SrPd3Si2 (space group Imma) was studied in r²SCAN, where its calculated band gap equals 0.00 eV.

Within r2SCAN+rVV10, orthorhombic CsMn<sub>2</sub>AsPo (space group Cmcm) is found to have an atomic volume of 30.1 Å3/atom.

Within r²SCAN, BaCuO2 (space group P4/mmm) is found to have a magnetic moment per atom of 0.00 μ_B/atom.

Within r2SCAN+rVV10, MnCu4P2 (space group P42/mnm) is found to have a calculated band gap of 0.00 eV.

tetragonal PbPdBr<sub>6</sub> (space group P4<sub>2</sub>/m) was studied in HSE06, where its calculated band gap equals 1.69 eV.

Within r²SCAN, cubic Rb<sub>2</sub>MgMnF<sub>6</sub> (space group Fm-3m) is found to have a ρ of 4.26 g/cm3, an energy above the lowest-energy combination of other phases of 0 meV/atom and a cohesive energy of 4.44 eV per atom.

tetragonal Y<sub>2</sub>Ir<sub>2</sub>In (space group P4/mbm) was studied in GGA-PBE, where its atomic volume equals 21.8 Å3/atom.

Within r²SCAN, SrPd2AuZn2 (space group Imma) is found to have a magnetic moment per atom of 0.00 μ_B/atom.

orthorhombic Zr3Rh2IrBi3 (space group Imm2) was studied in r²SCAN, where its high-frequency dielectric constant ε<sub>∞</sub> (r2SCAN) equals 17.27.

Within GGA-PBE, alpha-Hg<sub>3</sub>S<sub>2</sub>Cl<sub>2</sub> is found to have a ρ of 6.28 g/cm3, an energy above the lowest-energy combination of other phases of -44 meV/atom and a cohesive energy of 1.78 eV per atom. Measurements on it find a density of 6.827 g/cm³ (corderoite, from X-ray cell).

NiMnO3 (space group Cmcm) was studied in r2SCAN+rVV10, where its formation energy per atom equals -1.55 eV per atom.

Within r²SCAN, tetragonal Tl<sub>2</sub>MgF<sub>4</sub> (space group I4/mmm) is found to have a ρ of 7.40 g/cm3, an energy above the lowest-energy combination of other phases of -6 meV/atom and a cohesive energy of 4.08 eV per atom.

Within r²SCAN, tetragonal Mn<sub>6</sub>Fe<sub>3</sub>Ga (space group I4<sub>1</sub>md) is found to have a magnetic moment per atom of 1.43 μ_B/atom.

Within r2SCAN0, fluorite-type MgF<sub>2</sub> (space group Fm-3m) is found to have a magnetic moment per atom of 0.00 μ_B/atom.

Within r2SCAN+D4, monoclinic C<sub>2</sub>N<sub>4</sub>TeS (space group P2<sub>1</sub>) is found to have a calculated direct gap E<sub>g</sub>^dir of 1.45 eV.

TaIrGe (space group F-43m) was studied in HISS, where its calculated HISS band gap equals 1.93 eV and its offset of the lowest direct gap above the band gap calculated with HISS equals 1.01 eV. As measured, it has a band gap of 1.64 eV (cubic half-Heusler (LiAlSi-type), ceramic, 300 K, UV-vis diffuse reflectance).

rhombohedral K<sub>3</sub>TeBr (space group R-3) was studied in r²SCAN, where its magnetic moment per atom equals 0.00 μ_B/atom.

rhombohedral LaBiAl<sub>2</sub>O<sub>6</sub> (space group R3) was studied in HSE06, where its calculated band gap equals 4.69 eV.

Within r²SCAN, monoclinic PbS (space group P2<sub>1</sub>/m) is found to have a calculated band gap of 1.91 eV. Measurements on PbS (Fm-3m) find a band gap of 0.41 eV (direct).

Within r²SCAN, KCd2GaTe4 (space group I-4) is found to have an atomic volume of 37.5 Å3/atom.

LaB3O6 (space group Cc) was studied in HSE06, where its formation energy per atom equals -2.82 eV per atom.

GaWCl6 (space group P21/m) was studied in r2SCAN+U+rVV10, where its formation energy per atom equals -1.16 eV per atom.

Within r2SCAN linear response, monoclinic Cs<sub>2</sub>CrTiCl<sub>6</sub> (space group C2/m) (transition: Néel) is found to have a Weiss constant θ from linear-response J<sub>ij</sub> of -261 K and a magnon band width W<sub>mag</sub> (linear-response method) of 119 meV.

Within r2SCAN+U, Sr2UZrO6 (space group P21/c) (remark: the magnetic order is undecided) is found to have a magnetic moment per atom of 0.00 μ_B/atom.